Relaxed structures from a DFT study of interstitial Ta in MgAl2O4 (Fd-3m)

They can include metastable forms and reference structures, such as a clean host or a free molecule. Learned potentials proposed many of the starting structures, and made any amorphous part.

A periodic cell (Al24Mg12O48Ta, charge +3, atomic moments summing to 1.6 μB), relaxed in r2SCAN with forces of up to 0.26 eV/Å left:
85
Lattice="-8.0847 -4.0424 4.0424 -4.0424 4.0424 8.0847 -4.0424 8.0847 -4.0424" pbc="T T T"
Al -4.03 6.088 -2.048
O -6.061 6.213 -1.923
O -9.975 3.97 -0.089
O -4.171 6.214 -0.145
O -6.03 8.006 -0.133
Al -2.04 2.059 -0.036
Al -8.088 4.029 0.037
Al -6.003 6.029 -0.008
O -3.968 1.938 0.068
O -6.183 4.199 0.121
O -7.975 6.041 0.125
Mg -7.067 1.012 1.033
Mg -11.116 5.106 0.973
Mg -6.282 8.508 1.808
Al -1.973 0.063 1.913
O -3.94 0.152 1.887
O -10.214 1.916 1.886
O -2.173 1.935 1.868
Al -4.077 2.135 1.919
O -7.969 4.185 1.922
O -6.183 6.077 1.906
Al -10.103 0.02 2.032
Al -6.069 4.076 2.035
O -8.218 -0.092 2.122
O -5.983 2.184 2.129
O -12.253 3.959 2.111
O -4.18 3.995 2.127
Al -8.119 6.018 2.1
O -10.002 6.168 2.145
O -8.204 7.958 2.125
Mg -4.428 -1.788 2.223
Mg -9.118 3.042 3.024
Mg -4.949 6.951 3.16
O -8.228 -1.881 3.937
O -10.03 -0.083 3.921
O -4.198 2.135 3.858
O -5.967 3.972 3.941
O -9.948 7.923 3.906
Al -8.131 0.005 4.034
Ta -4.147 0.107 4.033
Al -6.19 2.131 4.047
Al -12.101 4.078 4.002
Al -10.105 6.037 4.046
O -8.188 6.169 3.955
O -6.187 8.233 3.994
Al -4.04 4.031 4.075
Al -8.09 8.085 4.074
O -6.184 0.144 4.219
O -8.022 1.914 4.154
O -10.24 4.143 4.178
O -12.016 5.977 4.157
O -7.996 10.005 4.156
Mg -10.984 9.019 4.919
Mg -11.121 1.041 5.036
Mg -7.087 5.055 5.097
O -12.186 4.171 5.934
O -7.979 8.22 5.939
O -8.026 0.117 5.983
O -6.239 1.917 5.982
O -3.963 4.138 5.971
O -10.246 5.956 5.957
Al -6.169 -0.003 6.121
Al -8.138 2.019 6.068
Al -10.135 4.044 6.079
Al -12.105 6.149 6.069
O -5.966 6.214 6.149
O -10.029 2.138 6.202
O -8.226 3.912 6.174
O -13.984 6.262 6.202
O -12.214 8.157 6.192
Mg -9.158 -1.036 7.085
Mg -5.067 3.022 7.054
Mg -9.123 7.103 7.055
O -10.034 3.935 7.961
Al -8.117 4.094 8.027
O -12.205 6.215 7.972
Al -10.159 2.001 8.085
O -8.228 2.153 8.121
O -6.206 4.176 8.148
Al -14.138 6.14 8.11
O -10.235 0.095 8.201
O -12.002 1.857 8.254
O -10.267 1.888 10
Al -10.179 -0.005 10.105
Al -12.128 2.027 10.138

A periodic cell (Al24Mg12O48Ta, charge +1, atomic moments summing to 1.4 μB), relaxed in r2SCAN with forces of up to 0.28 eV/Å left:
85
Lattice="-8.0847 -4.0424 4.0424 -4.0424 4.0424 8.0847 -4.0424 8.0847 -4.0424" pbc="T T T"
Al -4.07 6.04 -1.998
Al -6.079 8.041 -2.042
O -5.987 6.163 -1.915
O -10.048 3.91 -0.094
O -4.195 6.163 -0.119
O -6.002 7.966 -0.135
Al -1.992 2.028 0.005
Al -8.128 4.028 0.001
O -6.23 4.132 0.025
Al -6.108 6.053 -0.015
O -3.9 1.916 0.093
O -8.028 5.938 0.139
Mg -6.277 9.847 0.253
Mg -7.113 0.99 0.981
Mg -11.15 5.002 1.025
Ta -8.447 8.826 1.314
O -6.104 5.833 1.833
O -3.935 0.118 1.871
Al -4.084 2.038 1.943
Al -6.039 4.041 1.903
O -7.991 4.116 1.897
O -10.263 1.93 1.965
O -2.136 1.908 2.017
O -5.981 2.187 2.012
O -8.184 -0.106 2.145
Al -10.092 0.019 2.098
O -12.268 3.909 2.139
O -4.13 3.93 2.063
Al -8.029 5.959 2.087
O -10.059 6.016 2.276
Al -10.343 7.801 2.331
O -7.444 7.695 2.43
Mg -5.05 -1.006 3
Mg -9.175 3.092 3.015
Mg -5.226 7.109 2.991
O -4.187 2.229 3.826
O -5.985 4.021 3.812
O -6.152 0.312 3.908
Al -6.232 2.185 3.874
O -8.146 -1.869 3.973
O -9.96 -0.111 3.99
Al -8.038 0.055 3.983
Al -4.105 4.129 3.98
O -8.229 6.077 4.034
O -8.057 1.972 4.104
Al -12.174 3.989 4.056
O -10.06 7.838 4.115
O -10.296 4.115 4.213
O -12.22 5.956 4.156
Al -10.096 5.952 4.171
Al -8.022 7.997 4.178
O -8.008 9.932 4.19
O -6.099 8.202 4.327
Mg -11.132 1.047 5.024
Mg -7.023 5.017 5.112
Mg -11.165 9.083 5.117
O -6.174 2.217 5.756
O -7.923 0.203 5.888
O -3.955 4.198 5.926
Al -8.061 2.115 6.012
O -12.084 4.139 5.968
O -10.297 5.903 6.01
O -7.975 8.167 6.032
Al -10.177 4.003 6.114
Al -12.18 6.049 6.12
O -9.989 2.104 6.186
O -8.243 3.967 6.184
O -14.104 6.177 6.188
O -5.927 6.175 6.213
O -12.301 7.961 6.187
Mg -9.063 -0.829 6.894
Mg -5.021 3.05 7.087
Mg -9.125 7.033 7.074
O -8.161 2.107 7.937
O -9.996 3.913 7.992
O -12.287 6.169 7.99
Al -10.108 2.021 8.076
Al -8.081 4.044 8.073
Al -14.181 6.032 8.123
O -10.243 0.007 8.18
O -12.023 1.944 8.151
O -6.147 4.175 8.205
O -10.207 1.895 9.963
Al -10.15 0.007 10.147
Al -12.126 2.046 10.087

A periodic cell (Al24Mg12O48Ta, charge -1), relaxed in r2SCAN with forces of up to 0.23 eV/Å left:
85
Lattice="-8.0847 -4.0424 4.0424 -4.0424 4.0424 8.0847 -4.0424 8.0847 -4.0424" pbc="T T T"
Al -4.025 6.107 -2.024
O -6.055 6.209 -1.95
Mg -8.242 6.074 -1.846
Al -2.035 2.027 -0.055
O -10.01 3.913 -0.102
O -4.169 6.192 -0.142
O -5.941 7.986 -0.114
Al -8.031 3.996 0.014
Al -6.037 6.077 0.016
O -3.912 1.968 0.132
O -6.096 4.181 0.058
O -7.92 5.924 0.098
Mg -11.01 5.231 0.965
Mg -7.157 9.055 1.022
Mg -7.122 1.013 1.161
O -2.033 1.98 1.848
O -10.228 1.957 1.913
O -7.77 4.034 1.867
Al -5.928 4.084 1.937
O -6.122 5.946 1.908
O -8.346 -0.199 2
O -3.885 0.135 1.959
Al -1.953 0.099 2.037
O -5.803 2.176 2.046
Al -3.888 2.203 1.971
O -12.224 3.962 2.105
O -4.058 4.054 2.067
Al -8.044 5.963 2.072
O -8.054 7.824 2.263
O -9.759 5.435 2.386
Mg -9.269 3.385 2.924
Mg -5.09 7.086 3.088
Ta -5.374 0.153 3.451
O -8.306 -2.017 3.84
O -3.861 2.188 3.767
O -9.969 7.803 3.776
O -9.976 -0.089 3.894
Al -6.45 2.239 3.906
O -5.862 3.959 3.902
Al -8.01 -0.104 3.987
Al -3.97 4.023 4.004
Al -12.161 4.073 4.092
O -12.031 5.968 4.15
Al -10.083 5.959 4.08
O -8.129 6.103 4.068
Al -8.038 7.969 4.081
O -6.194 8.232 4.178
O -8.068 9.972 4.168
O -8.136 2.503 4.301
O -10.337 4.068 4.361
Mg -10.596 9.454 4.403
O -6.277 -0.976 4.708
Mg -11.002 1.129 4.999
Mg -7.099 4.902 5.1
O -8.08 0.29 5.864
O -3.92 4.14 5.899
Al -5.865 0.312 5.966
O -12.114 4.2 6.024
O -10.264 5.982 5.983
O -8.003 8.227 5.961
Al -8.187 2.127 6.098
Al -12.155 6.107 6.06
O -6.044 6.123 6.149
Al -14.167 8.07 6.076
Al -6.103 8.087 6.064
Al -10.201 4.083 6.187
O -14.068 6.184 6.178
O -12.24 8.064 6.183
O -10.045 2.189 6.307
O -8.275 4.01 6.35
O -6.348 2.016 6.526
Mg -9.09 7.067 7.046
Mg -9.042 -0.918 7.071
Mg -4.968 3.207 7.141
O -12.231 6.176 7.98
O -10.065 3.991 8.063
Al -14.155 6.074 8.093
O -10.174 0.163 8.217
O -12.039 1.893 8.197
Al -10.173 2.068 8.164
O -8.291 2.202 8.234
Al -8.148 4.126 8.158
O -6.222 4.163 8.244
O -10.229 1.92 10.061
Al -12.185 2.003 10.067

A periodic cell (Al24Mg12O48Ta, charge -3, atomic moments summing to 1.4 μB), relaxed in r2SCAN with forces of up to 0.19 eV/Å left:
85
Lattice="-8.0847 -4.0424 4.0424 -4.0424 4.0424 8.0847 -4.0424 8.0847 -4.0424" pbc="T T T"
Al -4.031 6.1 -2.068
O -6.074 6.175 -1.974
O -4.131 6.198 -0.176
O -9.963 3.954 -0.134
O -5.926 7.988 -0.126
Al -1.991 1.943 -0.049
Al -8.049 4.036 0.001
O -6.168 4.23 -0.033
Al -6.017 6.075 -0.026
O -3.836 1.959 0.091
O -7.962 5.963 0.085
Mg -11.101 5.222 0.94
Mg -7.238 9.028 0.997
Mg -7.038 1.036 1.282
O -5.718 2.321 1.684
O -6.038 5.862 1.823
O -2.039 1.945 1.881
O -10.211 1.963 1.94
Al -5.931 4.043 1.902
O -7.88 4.115 1.871
O -8.357 -0.243 2.02
Al -2.016 0.064 2.04
Al -3.955 2.152 1.979
O -3.958 4.069 2.016
Al -10.187 7.884 2.033
O -3.981 0.175 2.074
O -12.234 3.961 2.104
Al -7.962 6.013 2.079
Mg -4.168 -1.871 2.198
O -9.828 5.94 2.287
O -7.556 7.742 2.361
Mg -9.128 3.166 3.018
Mg -5.185 7.124 3.011
O -8.425 -2.708 3.656
Ta -5.588 -0.257 3.651
Al -8.035 0.374 3.752
O -3.916 2.31 3.823
O -5.843 3.936 3.759
O -9.924 -0.192 3.914
Al -3.925 4.134 3.887
O -9.725 7.826 3.916
Al -12.135 4.095 4.023
O -11.983 6.009 4.126
Al -9.955 5.964 4.121
O -8.063 5.974 4.061
Al -7.925 7.999 4.074
O -7.965 10.035 4.135
O -10.268 4.127 4.249
Al -5.815 2.113 4.332
O -6.092 8.274 4.263
O -8.494 1.982 4.403
Mg -11.067 8.953 4.554
O -7.357 -0.892 4.834
Mg -10.904 1.15 4.954
Mg -6.985 4.732 5.141
O -3.87 4.074 5.735
O -6.343 2.74 5.958
O -12.093 4.193 5.952
O -10.267 5.995 5.984
Al -12.15 6.096 6.038
O -7.977 8.22 5.975
O -6.068 6.119 6.108
O -14.022 6.202 6.14
Al -6.115 8.021 6.081
O -12.216 8.125 6.088
Al -8.114 2.221 6.177
Al -10.222 4.086 6.176
O -10.061 2.216 6.343
O -8.392 4.073 6.321
O -7.711 0.538 6.739
Mg -9.014 -0.901 6.995
Mg -9.087 7.051 7.106
Mg -4.944 3.383 7.205
O -12.212 6.211 7.955
O -10.121 4.032 8.064
Al -14.123 6.101 8.099
O -10.118 0.23 8.161
O -12.058 1.96 8.175
Al -10.183 2.134 8.165
Al -8.206 4.175 8.19
O -8.308 2.336 8.295
O -6.365 4.084 8.319
Al -10.13 -0.006 10.051
Al -12.216 1.93 10.061
O -10.238 1.947 10.07

A periodic cell (Al24Mg12O48Ta, charge +5), relaxed in r2SCAN with forces of up to 0.22 eV/Å left:
85
Lattice="-8.0847 -4.0424 4.0424 -4.0424 4.0424 8.0847 -4.0424 8.0847 -4.0424" pbc="T T T"
Al -4.019 6.095 -2.041
O -6.062 6.234 -1.905
O -9.957 3.968 -0.09
O -4.18 6.253 -0.135
O -6.155 8.049 -0.097
Al -2.061 2.036 -0.03
Al -8.08 3.985 0.029
Al -6.001 6.045 -0.01
O -4 1.889 0.102
O -6.188 4.22 0.125
O -7.998 6.161 0.063
Mg -7.065 0.996 1.046
Mg -11.104 5.105 0.968
Mg -6.171 8.496 1.846
Al -1.949 0.056 1.931
O -10.217 1.908 1.886
O -2.23 1.904 1.898
Al -4.086 2.186 1.896
O -7.966 4.204 1.898
O -6.194 6.098 1.888
O -8.132 8.037 1.941
Al -6.071 4.095 2.034
O -8.231 -0.097 2.145
Al -10.115 0.014 2.051
O -4.02 0.059 2.052
O -12.255 3.978 2.137
Al -8.107 6.02 2.076
O -9.969 6.207 2.11
Mg -4.408 -1.923 2.163
O -5.965 2.182 2.161
O -4.181 3.996 2.16
Mg -9.113 3.04 3.002
Mg -4.936 6.947 3.162
O -10.073 -0.103 3.942
O -4.187 2.061 3.94
O -5.967 3.981 3.945
O -8.157 6.217 3.906
O -9.892 7.947 3.85
O -8.251 -1.889 3.957
Al -8.203 -0.008 4.034
Ta -4.205 0.153 4.015
Al -6.251 2.181 4.049
Al -12.033 4.095 4.003
Al -10.076 6.047 4.036
O -6.19 8.236 3.973
O -8.039 1.887 4.142
Al -4.047 4.069 4.1
O -11.989 5.99 4.141
Al -8.062 8.106 4.108
O -6.11 0.117 4.15
O -10.196 4.158 4.166
O -7.998 10.008 4.157
Mg -10.915 9.008 4.913
Mg -11.137 1.061 5.044
Mg -7.1 5.08 5.088
O -6.244 1.887 5.943
O -12.166 4.173 5.918
O -10.22 5.965 5.941
O -8.033 0.099 5.95
O -3.983 4.126 5.98
O -7.986 8.222 5.954
Al -6.217 -0.012 6.121
Al -8.158 2.01 6.065
Al -10.12 4.049 6.077
Al -12.081 6.166 6.058
O -10.031 2.138 6.208
O -8.212 3.899 6.161
O -5.982 6.207 6.167
O -13.966 6.265 6.196
O -12.175 8.154 6.19
Mg -9.171 -1.046 7.088
Mg -5.094 3.015 7.061
Mg -9.121 7.097 7.073
O -10.02 3.925 7.97
Al -8.13 4.062 7.998
O -12.187 6.196 7.969
Al -10.169 1.996 8.092
O -8.216 2.13 8.125
Al -14.128 6.138 8.108
O -10.252 0.085 8.205
O -6.251 4.149 8.193
O -12.008 1.867 8.275
O -10.271 1.876 10.015
Al -10.2 -0.02 10.11
Al -12.134 2.023 10.157

A periodic cell (Al24Mg12O48Ta, charge -2, atomic moments summing to 0.7 μB), relaxed in r2SCAN with forces of up to 0.59 eV/Å left:
85
Lattice="-8.0847 -4.0424 4.0424 -4.0424 4.0424 8.0847 -4.0424 8.0847 -4.0424" pbc="T T T"
Al -4.015 6.1 -2.045
O -6.029 6.2 -1.961
O -4.146 6.189 -0.155
Al -2.021 2.013 -0.075
O -9.971 3.907 -0.122
O -5.929 7.981 -0.127
Al -7.991 3.98 0.008
O -6.06 4.173 0.034
Al -6.021 6.064 -0.013
O -3.881 1.986 0.112
O -7.884 5.846 0.132
Mg -10.97 5.252 0.924
Mg -7.159 9.056 1.016
Mg -7.108 1.021 1.22
O -2 1.983 1.823
O -3.841 0.194 1.95
O -10.198 1.95 1.916
Al -3.845 2.232 1.934
O -7.744 4.001 1.868
Al -5.894 4.092 1.917
O -6.097 5.946 1.886
O -8.324 -0.255 1.988
Al -1.937 0.088 2.01
O -5.742 2.231 1.97
O -4.017 4.077 2.05
O -12.202 3.959 2.092
Al -8.027 5.96 2.054
O -8.053 7.815 2.247
Mg -4.366 -1.864 2.334
O -9.745 5.428 2.369
Mg -9.284 3.42 2.908
Mg -5.078 7.071 3.084
Ta -5.333 0.365 3.457
O -3.8 2.201 3.724
O -8.305 -2.046 3.827
O -9.957 7.775 3.79
O -9.96 -0.096 3.87
Al -6.585 2.313 3.866
O -5.85 3.984 3.859
Al -7.96 -0.149 3.998
Al -3.978 4.007 3.997
Al -12.16 4.069 4.079
O -12.03 5.971 4.142
Al -10.069 5.951 4.066
O -8.117 6.095 4.056
Al -8.035 7.976 4.059
O -6.173 8.219 4.169
O -7.983 9.973 4.153
O -8.161 2.744 4.394
O -10.352 4.086 4.362
Mg -10.86 9.211 4.601
O -6.294 -0.939 4.67
Mg -10.961 1.137 4.98
Mg -7.136 4.843 5.083
O -8.134 0.303 5.875
O -3.963 4.068 5.9
O -7.984 8.221 5.942
Al -5.937 0.362 5.964
O -12.115 4.196 6.017
O -10.26 5.986 5.975
Al -12.144 6.098 6.049
Al -8.19 2.149 6.135
O -6.055 6.095 6.128
O -12.207 8.093 6.141
Al -6.075 8.07 6.05
Al -10.2 4.09 6.203
O -14.041 6.179 6.163
O -10.047 2.201 6.321
O -8.292 4.042 6.419
O -6.45 1.95 6.734
Mg -9.061 7.052 7.03
Mg -9.064 -0.934 7.063
Mg -5.024 3.118 7.169
O -12.209 6.171 7.964
O -10.106 4.003 8.076
Al -14.134 6.066 8.089
O -10.177 0.153 8.213
O -12.05 1.865 8.191
Al -10.199 2.072 8.179
Al -8.149 4.13 8.195
O -6.209 4.183 8.236
O -8.365 2.242 8.346
Al -10.141 -0.034 10.101
O -10.315 1.844 10.053
Al -12.215 1.95 10.061

A periodic cell (Al24Mg12O48Ta, atomic moments summing to 0.7 μB), relaxed in r2SCAN with forces of up to 0.29 eV/Å left:
85
Lattice="-8.0847 -4.0424 4.0424 -4.0424 4.0424 8.0847 -4.0424 8.0847 -4.0424" pbc="T T T"
Al -4.053 6.11 -2.011
Mg -8.143 5.995 -1.915
O -6.057 6.206 -1.93
O -10.033 3.916 -0.099
O -4.181 6.183 -0.126
O -5.941 7.979 -0.103
Al -2.024 2.069 -0.031
Al -8.037 3.991 0.028
Al -6.043 6.063 0.042
O -3.91 1.962 0.131
O -6.094 4.158 0.104
O -7.912 5.9 0.074
Mg -11.038 5.216 0.985
Mg -7.08 9.055 1.04
Mg -7.107 1.04 1.114
O -3.893 0.121 1.929
O -10.272 1.968 1.886
O -2.065 1.976 1.888
O -7.801 4.035 1.885
O -6.158 5.952 1.935
O -8.371 -0.103 1.997
Al -3.925 2.164 2.004
Al -5.974 4.061 1.988
Al -8.09 5.977 2.049
Al -1.962 0.094 2.053
O -5.821 2.127 2.122
O -12.24 3.962 2.117
O -4.09 4.021 2.124
O -8.176 7.899 2.182
O -9.788 5.429 2.418
Mg -9.254 3.317 2.941
Mg -5.101 7.097 3.097
Ta -5.366 0.02 3.433
O -10.029 7.848 3.803
O -8.297 -1.947 3.857
O -10.001 -0.054 3.908
Al -8.066 0.072 3.938
O -3.979 2.151 3.863
O -5.894 3.959 3.958
Al -3.975 4.059 4.026
O -8.139 6.162 4.033
Al -8.086 8.01 4.043
Al -6.286 2.194 4.077
Al -12.149 4.057 4.095
Al -10.09 5.965 4.097
O -6.245 8.262 4.138
O -8.11 2.187 4.21
O -12.027 5.947 4.166
O -8.198 9.979 4.161
Mg -10.396 9.648 4.31
O -10.312 4.035 4.366
O -6.159 -1.077 4.734
Mg -11.061 1.11 5.032
Mg -7.091 5.003 5.099
O -7.993 0.239 5.897
O -3.882 4.217 5.897
O -8.025 8.237 5.947
Al -6.033 0.183 6.01
O -12.103 4.191 6.032
O -10.249 5.964 5.99
Al -8.185 2.098 6.081
Al -12.146 6.107 6.067
Al -14.149 8.086 6.086
Al -6.143 8.111 6.051
Al -10.194 4.066 6.177
O -14.075 6.194 6.189
O -6.027 6.175 6.161
O -12.252 8.032 6.205
O -6.264 2.053 6.28
O -10.027 2.155 6.297
O -8.247 3.975 6.268
Mg -9.096 7.08 7.05
Mg -9.022 -0.929 7.093
Mg -4.935 3.275 7.075
O -12.238 6.173 7.982
O -8.21 2.18 8.147
O -10.02 3.983 8.05
Al -8.119 4.126 8.11
Al -14.147 6.088 8.091
O -10.174 0.158 8.216
O -12.019 1.935 8.209
Al -10.14 2.063 8.153
O -6.204 4.141 8.232
O -10.169 1.971 10.05
Al -12.154 2.081 10.091

A periodic cell (Al24Mg12O48Ta, charge +2, atomic moments summing to 2.3 μB), relaxed in r2SCAN with forces of up to 0.26 eV/Å left:
85
Lattice="-8.0847 -4.0424 4.0424 -4.0424 4.0424 8.0847 -4.0424 8.0847 -4.0424" pbc="T T T"
Al -4.032 6.082 -2.056
O -6.048 6.201 -1.937
O -4.149 6.191 -0.159
O -5.934 7.982 -0.153
O -9.976 3.958 -0.096
Al -2.041 2.06 -0.024
Al -8.076 4.034 0.039
Al -6.005 6.03 -0.014
O -3.96 1.946 0.079
O -6.162 4.183 0.124
O -7.95 5.953 0.128
Mg -7.068 1.016 1.039
Mg -11.109 5.109 0.958
Mg -6.299 8.505 1.764
Al -1.971 0.063 1.932
O -3.934 0.156 1.862
O -10.21 1.911 1.88
O -2.167 1.939 1.878
O -7.968 4.173 1.928
O -6.18 6.079 1.903
Al -10.104 0.016 2.028
Al -4.08 2.127 1.958
Al -6.069 4.072 2.036
O -8.225 -0.091 2.117
O -5.99 2.189 2.118
O -12.231 3.949 2.089
O -4.181 4.007 2.124
Al -8.122 6.019 2.074
O -10.007 6.166 2.138
O -8.214 7.956 2.154
Mg -4.439 -1.767 2.263
Mg -9.119 3.045 3.023
Mg -4.953 6.952 3.152
O -8.232 -1.875 3.938
O -10.025 -0.081 3.919
O -4.247 2.198 3.869
O -5.99 3.991 3.935
O -8.196 6.162 3.948
O -9.959 7.921 3.904
Al -8.119 0.023 4.04
Ta -4.119 0.084 4.03
Al -6.166 2.11 4.049
Al -12.102 4.066 3.992
Al -10.107 6.04 4.037
O -6.183 8.229 3.995
Al -4.058 4.028 4.075
Al -8.095 8.079 4.062
O -7.99 9.999 4.148
O -6.252 0.192 4.219
O -8.04 1.942 4.17
O -10.241 4.144 4.177
O -12.012 5.976 4.157
Mg -10.998 9.023 4.912
Mg -11.117 1.036 5.038
Mg -7.097 5.055 5.096
O -12.17 4.17 5.939
O -7.975 8.21 5.93
O -8.043 0.128 6.002
O -6.249 1.929 6.007
O -3.965 4.147 5.979
O -10.242 5.959 5.956
Al -6.165 0.004 6.095
Al -8.136 2.029 6.071
Al -10.14 4.047 6.082
Al -12.102 6.147 6.066
O -10.034 2.143 6.208
O -8.234 3.924 6.187
O -5.97 6.211 6.152
O -13.981 6.253 6.197
O -12.217 8.143 6.182
Mg -9.16 -1.036 7.097
Mg -5.065 3.025 7.058
Mg -9.112 7.1 7.059
O -10.041 3.939 7.965
Al -8.115 4.101 8.042
O -12.204 6.214 7.969
Al -10.16 2.004 8.092
O -8.238 2.159 8.128
Al -14.136 6.131 8.103
O -10.238 0.102 8.206
O -6.198 4.18 8.153
O -12.007 1.861 8.258
O -10.269 1.886 10.004
Al -10.179 -0.009 10.102
Al -12.13 2.03 10.144

A periodic cell (Al24Mg12O48Ta, charge +4, atomic moments summing to 0.8 μB), relaxed in r2SCAN with forces of up to 0.11 eV/Å left:
85
Lattice="-8.0847 -4.0424 4.0424 -4.0424 4.0424 8.0847 -4.0424 8.0847 -4.0424" pbc="T T T"
Al -4.026 6.089 -2.045
O -6.045 6.218 -1.919
O -9.967 3.973 -0.09
O -4.17 6.231 -0.138
O -6.092 8.011 -0.104
Al -2.049 2.049 -0.031
Al -8.082 4.01 0.029
Al -5.994 6.029 -0.01
O -3.984 1.909 0.093
O -6.183 4.205 0.119
O -7.968 6.106 0.085
Mg -7.072 1.006 1.034
Mg -11.112 5.106 0.972
Mg -6.23 8.515 1.831
Al -1.959 0.059 1.918
O -10.216 1.914 1.885
O -2.196 1.924 1.884
Al -4.081 2.157 1.914
O -7.972 4.195 1.904
O -6.185 6.074 1.898
Al -10.109 0.018 2.039
O -3.942 0.101 1.981
Al -6.07 4.08 2.031
O -8.163 7.97 2.03
O -8.225 -0.092 2.134
O -5.983 2.182 2.135
O -12.256 3.971 2.128
O -4.18 3.992 2.14
Al -8.112 6.014 2.092
O -9.988 6.187 2.127
Mg -4.436 -1.848 2.195
Mg -9.117 3.043 3.014
Mg -4.945 6.943 3.157
O -8.237 -1.881 3.946
O -10.048 -0.092 3.931
O -4.221 2.096 3.884
O -5.975 3.976 3.939
O -8.174 6.19 3.933
O -9.92 7.938 3.875
Al -8.162 0.003 4.033
Ta -4.161 0.123 4.027
Al -6.22 2.155 4.045
Al -12.07 4.084 4.006
Al -10.091 6.043 4.042
O -6.187 8.233 3.982
O -8.032 1.904 4.149
Al -4.05 4.043 4.083
Al -8.074 8.093 4.083
O -6.134 0.16 4.202
O -10.22 4.152 4.174
O -12.004 5.984 4.15
O -7.995 10.005 4.152
Mg -10.951 9.016 4.92
Mg -11.126 1.049 5.042
Mg -7.094 5.066 5.095
O -12.18 4.173 5.927
O -10.234 5.963 5.949
O -7.98 8.219 5.941
O -8.032 0.11 5.966
O -6.245 1.909 5.973
O -3.977 4.132 5.971
Al -6.199 -0.007 6.122
Al -8.147 2.018 6.067
Al -10.128 4.049 6.08
Al -12.093 6.159 6.063
O -10.03 2.14 6.206
O -8.221 3.908 6.174
O -5.975 6.211 6.159
O -13.975 6.27 6.199
O -12.201 8.162 6.191
Mg -9.164 -1.037 7.088
Mg -5.079 3.021 7.058
Mg -9.115 7.096 7.065
O -10.025 3.931 7.968
Al -8.12 4.076 8.02
O -12.2 6.21 7.966
Al -10.168 1.999 8.086
O -8.224 2.144 8.128
Al -14.134 6.142 8.11
O -10.249 0.091 8.203
O -6.223 4.164 8.169
O -12.009 1.857 8.262
O -10.279 1.881 10.004
Al -10.193 -0.01 10.106
Al -12.136 2.026 10.145

A periodic cell (Al24Mg12O48Ta, charge +3, atomic moments summing to 1.6 μB), relaxed in r2SCAN with forces of up to 0.26 eV/Å left:
85
Lattice="-8.0847 -4.0424 4.0424 -4.0424 4.0424 8.0847 -4.0424 8.0847 -4.0424" pbc="T T T"
Al -2.069 4.075 -1.976
Al -4.016 6.066 -2.039
Al -5.975 8.14 -2.008
O -6.065 6.192 -1.926
O -10.004 3.957 -0.151
O -4.15 6.175 -0.133
O -5.905 7.972 -0.108
Al -2 2.065 0.029
Al -8.058 4.022 0.041
Al -6.03 6.032 0.011
O -3.883 1.952 0.147
O -6.148 4.126 0.097
O -7.943 5.914 0.116
Mg -11.088 5.082 0.987
Mg -7.063 9.086 0.974
O -3.89 0.159 1.912
O -10.206 1.916 1.895
O -2.082 1.947 1.946
O -7.964 4.116 1.912
O -6.198 5.888 1.857
Al -6.072 4.026 1.997
Al -8.088 6.039 1.978
Al -10.043 8.058 2.006
Ta -6.045 0.115 2.134
Al -3.93 2.145 2.06
O -12.207 3.918 2.104
O -9.971 6.159 2.113
O -8.134 7.957 2.109
O -8.194 -0.09 2.17
O -5.857 2.142 2.178
O -4.13 4.004 2.158
Mg -4.213 -1.799 2.357
Mg -5.169 6.952 2.907
Mg -9.071 3.009 3.021
O -5.937 3.988 3.945
O -8.134 6.156 3.9
O -9.902 7.903 3.869
O -8.201 -1.859 3.96
O -10.001 -0.06 3.961
O -4.128 2.193 3.968
Al -12.102 4.041 4.022
Al -4.044 4.09 4.048
Al -10.051 6.031 4.01
Al -8.029 8.056 4.005
O -7.955 9.97 4.133
Al -8.153 0.051 4.162
O -6.223 0.164 4.165
O -7.954 1.957 4.216
Al -6.039 2.15 4.171
O -10.211 4.128 4.16
O -11.988 5.942 4.165
O -6.013 8.214 4.152
Mg -10.942 8.988 4.884
Mg -11.106 1.07 5.065
Mg -7.069 5.081 5.07
O -3.933 4.213 5.95
O -10.192 5.964 5.931
O -7.974 8.195 5.92
O -7.951 0.147 6.03
O -6.145 1.926 6.018
Al -10.059 4.073 6.023
Al -12.111 6.129 6.02
Al -8.05 2.045 6.105
O -11.98 4.16 6.103
O -14.024 6.21 6.121
O -12.236 8.143 6.124
O -9.959 2.174 6.21
O -8.169 3.954 6.215
O -5.965 6.218 6.197
Mg -9.07 -0.991 7.13
Mg -5.003 3.061 7.098
Mg -9.077 7.058 7.084
O -12.253 6.246 7.896
Al -10.097 2.002 8.037
Al -7.984 4.117 8.049
O -8.174 2.175 8.112
O -9.964 3.972 8.061
Al -14.168 6.127 8.058
O -10.226 0.17 8.209
O -12.007 2.063 8.219
O -6.126 4.19 8.214
Mg -11.918 4.448 8.312
O -10.219 2.01 10.004
Al -10.129 -0.016 10.102
Al -12.195 2.005 10.161
